| formula | method | crystal density [g cm⁻³] | average nearest-neighbor distance [Å] | cell parameter a [Å] | average Sn-site bond length (12 nearest neighbors) [Å] | measured |
|---|---|---|---|---|---|---|
| Cr3Si-type Mo₃Sn | r2SCAN | 10.22 | 2.622 | 5.094 | 2.847 | a = 5.094 Å |